Computed values

1. ordered Al0.8Ga0.2N (space group Immm, No. 71), -2.4% biaxial strain in the (001) plane: PBEsol mean atomic volume 8.2 Å³ per atom
2. YLu3Zn2In2 (space group I4mm, No. 107): HSE06 mean atomic volume 23.7 Å³ per atom
3. La2Ge2S (space group R-3m, No. 166): PET-OMAD-S (machine-learned potential) elastic stiffness c44 41.25 GPa, ν_VRH 0.397, longitudinal sound speed in the polycrystalline material 3.899 km s⁻¹, transverse acoustic velocity v_T in polycrystalline form 1.615 km s⁻¹, Debye temperature from elastic constants 188.6 K
4. ZrSe2I2 (space group C2/m, No. 12), +2% biaxial strain in the (001) plane: DD-r2SCANH calculated E_g 2.39 eV
5. NbCoNiAl (space group F-43m, No. 216), +1% uniaxial strain along [111]: r2SCAN cell length a 5.973 Å, theoretical density 7.405 g/cm³, average nearest-neighbour interatomic distance 2.578 Å, shortest center-to-vertex distance in the Ni coordination polyhedron 2.576 Å, longest Ni–X distance (X = first-shell neighbor) 2.616 Å, mean lateral strain ε_lat -0.237 %
6. MgHg2ZnTe4 (space group P3m1): r2SCAN (remark: without LO-TO splitting) ω_max(Γ) 262 cm^-1
7. Be4MgSe4Te (space group Imm2, No. 44): HSE06 (remark: without LO-TO splitting) ω_max(Γ) 573 cm^-1
8. MgCd4S3Te2 (space group I-4m2): r2SCAN mean atomic volume 28.7 Å³ per atom
9. TaRuNiCu (space group Pmmm): r2SCAN+rVV10 mean atomic volume 13.1 Å³ per atom
10. Ti4SiC2Sb (space group P-6m2, No. 187): rSCAN (remark: doubtful: it includes the strain energy of another functional's geometry) formation enthalpy -0.83 eV/atom
11. Zr2PtS4Se2 (space group P3m1, No. 156): vdW-DF3-opt1 calculated direct band gap 0.765 eV
12. Au2SbTe (space group Amm2, No. 38): HSE06 density of electronic states g(E) within roughly 0.2 eV on either side of the Fermi level 0.325 states/eV per atom, mean Fermi speed 8.911 10⁵ m/s
13. CuNi2Al3 (space group P4/mmm, No. 123): r2SCAN+rVV10 density of electronic states g(E) within roughly 0.2 eV on either side of the Fermi level 0.309 states/eV per atom
14. LaPt2CuSi2 (space group P-3m1, No. 164), on the lattice of LaPt2PdSi2: HISS density of electronic states g(E) within roughly 0.2 eV on either side of the Fermi level 0.370 states/eV per atom
15. Ni3Co (space group Pm-3m, No. 221), on the lattice of Ni3Sn: PET-OMat-S (machine-learned potential) (remark: without LO-TO splitting) ω_max(Γ) 166 cm^-1
16. ordered HgGe0.5Sn0.5Bi2 (space group I-4, No. 82): PBEsol formation enthalpy 0.17 eV/atom
17. magnesium germanium nitride (space group R3m, No. 160), +1% uniaxial strain along [0001], other dimensions held: HSE06 calculated E_g 1.48 eV [observed: MgGeN2 (Pna21): band gap 4.28 eV (film, optical transmittance)]
18. ordered Sn0.5Ge0.5Se0.5Te0.5 (space group P21/m, No. 11): rVV10 mean atomic volume 29.8 Å³ per atom
19. K2SrSnS4 (space group I-42m, No. 121), -1.5% biaxial strain in the (001) plane: PBEsol energy relative to the unstrained structure 1.951 meV/atom, avg. in-plane stress (+ = tension) -0.829 GPa
20. Mg2PbSiAs4 (space group I-4, No. 82): PET-OMat-S (machine-learned potential) formation enthalpy -0.22 eV/atom
21. NiCu5 (space group C2/m): r2SCAN density of electronic states g(E) within roughly 0.4 eV on either side of the Fermi level 0.429 states/eV per atom
22. Hf2PtPd (space group P4/mmm): r2SCAN+rVV10 mean atomic volume 17.9 Å³ per atom
23. ordered Sc0.25Al0.75N (space group Amm2, No. 38): r2SCAN cell length a 3.174 Å, lattice parameter b 6.389 Å, c 9.013 Å, theoretical density 3.306 g/cm³, average nearest-neighbour interatomic distance 1.915 Å, shortest center-to-vertex distance in the Al coordination polyhedron 1.871 Å
24. Ta3Ru (space group Pm-3n, No. 223): HSE06 mean atomic volume 16.8 Å³ per atom